DFT results

[r²SCAN] AlC2Nb2 (Immm), constrained to the ZrNb2C2 lattice (remark: without LO-TO splitting): highest zone-center phonon frequency = 552 cm-1
[PBEsol] AlLaSe2 (P21): computed smallest direct gap = 0.625 eV
[AM05+U] Ga2Ir2Sc (I4/mmm): density of states within about 0.2 eV of the Fermi level = 0.537 states/eV per atom
[r²SCAN] Hf4RhPd (P4/mmm): formation energy = -0.6 eV/atom
[PBEsol] ordered In0.5Al0.5P (P3m1): volume = 23 Å³/atom
[PBEsol] La6AsP3Se2 (C2), +2.4% biaxial strain in the (100) plane: density of states within about 0.4 eV of the Fermi level = 0.351 states/eV per atom, energy relative to the unstrained cell = 11.05 meV/atom, mean in-plane stress, positive in tension = 2.659 GPa
[LDA] CdMg2Se4Zn (Cm): volume = 25 Å³/atom
[WC] Ba2H2Se (P-3m1): computed smallest direct gap = 2.302 eV
[r2SCAN+D3(BJ)] HfZrSnS6 (P312): volume = 23 Å³/atom
[HISS] AgPt2 (I4/mmm): density of states within about 0.2 eV of the Fermi level = 0.568 states/eV per atom, mean Fermi velocity = 6.412 10⁵ m/s
[PET-OMat-S (machine-learned potential)] dinickel germanide (Ni2Ge) (Pmmn): volume = 12 Å³/atom
[PET-OMat-S (machine-learned potential)] Mg2GeO4 (Fd-3m), at 6 GPa (remark: without LO-TO splitting): highest zone-center phonon frequency = 747 cm-1; vs experimental value: Mg2GeO4 (Fd-3m) at ambient pressure: highest zone-centre phonon 777 cm⁻¹ (powder, Raman)